Compound, Symmetry, Case, Theory, Remark, Result, measured
HfCu2BaS4, I222, "uniaxial strain ∥ [100]: +2.4%, transverse dimensions constant", evGW0@r²SCAN, -, calculated band gap 2.34 eV, -
AlScY2N4, Pmmm, -, DFT-HSE06, -, density ρ 5.092 g cm⁻³; avg. NN distance rNN 2.288 Å; a 3.281 Å; cell parameter along the b axis 4.643 Å; unit-cell edge length c 6.546 Å; average distance from the Al site to its 6 nearest neighbors 2.280 Å, -
K4SiGeP4, I222, -, HISS, -, calculated lowest direct bandgap 2.554 eV, -
CoC2N2S2, C2/m, -, DFT (LDA), doubtful, cell volume per atom 13.7 Å3/atom, "volume = 16.55 Å³/atom (2 K, diffraction)"